DFT results

- HgZn4SeS4 (space group I-4): r²SCAN+rVV10 volume 21.0 Å³ per atom
- Hg2ScIn3Sn2S12 (space group No. 12): r²SCAN+rVV10 formation energy -0.76 eV per atom
- Ca6NiCu5As6 (space group No. 38): HSE06 formation energy -0.76 eV per atom
- Mg2ZnO3 (space group No. 164), ion: H, by: interstitial, directions: 1: a learned potential (on structures that it relaxed and DFT didn't) migration barrier for interstitial H along the easiest path, by a learned potential 0.67 eV
- VO2F (space group No. 19): r²SCAN+rVV10 bulk modulus 44 GPa
- W10Ge10Si9 (space group No. 38), (001)-oriented surface: r2SCAN surface energy 1.42 J/m²
- Al2V4O9 (space group No. 150): r2SCAN (remark: the magnetic order is undecided) magnetic moment 0.00 μB per atom
- TiCu4Po4 (space group No. 215): r2SCAN formation energy -0.06 eV per atom
- TbIrSi (space group No. 62), (112)-oriented surface: PBEsol surface energy 1.67 J/m²
- K2Y2S3 (space group No. 166): rev-vdW-DF2 volume 28.3 Å³ per atom
- LiLa2YTa2O8F4 (space group No. 2): HSE06 calculated least direct gap 6.01 eV
- Mo15As11 (space group Cm): r2SCAN magnetic moment 0.00 μB per atom
- Ra5Hg3Sb (space group Cmmm): r²SCAN+rVV10 formation energy -0.62 eV per atom
- Na2Si7As6 (space group No. 12): r²SCAN+rVV10 bulk modulus 37 GPa
- CsAg5Te3 (space group P42/mnm): HSE06 calculated least direct gap 0.73 eV, calculated band gap with spin-orbit coupling 0.57 eV, density 6.81 g/cm³, energy above competing phases -10 meV/atom
- Ni2PtIrO8 (space group No. 35), (100)-oriented surface: r2SCAN work function 6.90 eV
- RhIrCu2 (space group No. 129), (001)-oriented surface: r2SCAN work function 4.47 eV
- Zr2CN (space group P63/mmc): r2SCAN bulk modulus 234 GPa
- Ba8CoFe3S16 (space group No. 6), neutral S vacancy (V_{S}): r²SCAN+rVV10 change of the net moment by a vacancy 0.20 μB
- Bi2Te2S (space group No. 164): rev-vdW-DF2 volume 32.3 Å³ per atom; vs measured: Bi2Te2S (R-3m): volume 32.48 Å³/atom (diffraction)
- Sc2HgB3 (space group No. 164): r2SCAN bulk modulus 131 GPa
- Fe3Al2Si4 (space group No. 63), (113)-oriented surface, spin polarization neglected: r2SCAN work function 4.57 eV
- Mn5Al8 (space group No. 87), (231)-oriented surface: PET-MAD, on structures that it relaxed and DFT didn't (remark: on (231), O next to Al, H to Al and Mn) barrier to splitting gaseous H2O by a learned potential, which relaxed the structures 0.48 eV, barrier to splitting adsorbed H2O by a learned potential, which relaxed the structures 0.81 eV, transition-state energy for splitting H2O by a learned potential, which relaxed the structures 0.48 eV
- Al5GeP4 (space group No. 160), (11-20)-oriented surface: r2SCAN work function 4.76 eV
- Cd2RuCl6 (space group C2/m): G0W0 with spin-orbit coupling calculated band gap 3.09 eV
- NbReO6 (space group No. 2), (110)-oriented surface: HSE06, as a correction to r²SCAN+rVV10 ionisation energy by HSE06 9.28 eV, electron affinity by HSE06 at the most stable face 6.89 eV
- CsBa2Sr(CN2)(N3)F4 (space group No. 67): HSE06 calculated least direct gap 4.00 eV
- Fe2AlC (space group P63/mmc): r2SCAN volume 10.5 Å³ per atom
- Mn3GaN (space group Pm-3m): r2SCAN magnetic moment 0.69 μB per atom
- Cs10Ge4Te3 (space group P-42m), start: r²SCAN: G₀W₀@r²SCAN least direct gap by G0W0 from r2SCAN 2.20 eV, excess of the least direct gap over the band gap by G0W0 from r2SCAN 0.04 eV
- SnSi9 (space group No. 82): r2SCAN formation energy 0.04 eV per atom
- MgZnSbN3 (space group No. 36), (010)-oriented surface: r²SCAN+rVV10 ionization energy 4.03 eV